Calculated properties

## rhombohedral MnTi2SnO6 (R3), under biaxial strain of -1% in the (0001) plane
DFT (PBEsol) results
largest spin moment on one atom: 4.266 μB
energy relative to the unstrained cell: 2.747 meV/atom
mean in-plane stress, positive in tension: -3.494 GPa

## monoclinic InAlN2 (Cm), in the GaAlN2 lattice
DFT (PBEsol) results
mean distance to the nearest neighbour: 1.862 Å
mean distance from the In site to its 4 nearest neighbours: 2.031 Å

## monoclinic Sr2HfRuO6 (C2/m), under biaxial strain of +2% in the (001) plane
DFT (PBE) results
longest distance from Sr to its first shell of neighbours: 3.114 Å
strain normal to the (001) plane: -1.758 %

## β-manganese dioxide, under biaxial strain of -0.5% in the (100) plane
DFT (PBE) results
density of states within about 0.2 eV of the Fermi level: 0.189 states/eV per atom
largest spin moment on one atom: 2.501 μB
energy relative to the unstrained cell: 0.253 meV/atom
mean in-plane stress, positive in tension: -0.816 GPa
expt.: unstrained MnO2 (P42/mnm): ordered moment = 2.34 μB (for Mn)